Within LDA, Bi₂SiWO₈ (No. 6) is found to have a hole effective mass mh* harmonically averaged over directions of 1.207 mₑ.
HfNbTi2O8 (Cm) (-0.75% biaxial strain in the (001) plane) was studied in SevenNet-l3i5 (machine-learned potential), where its volume equals 13.4 Å³/atom.
Within PBE, CuAu-ordered InCuS₂ (No. 115) (-1% uniaxial strain along [100]) (remark: without LO-TO splitting) is found to have a highest phonon wavenumber at q = 0 (without LO–TO splitting) of 291 cm^-1. As measured, unstrained InCuS2 (I-42d) has a highest zone-centre phonon of 328 cm⁻¹ (infrared spectroscopy).
Ru₁₁W (No. 155) was studied in PBE, where its calculated band gap Eg equals 0.00 eV.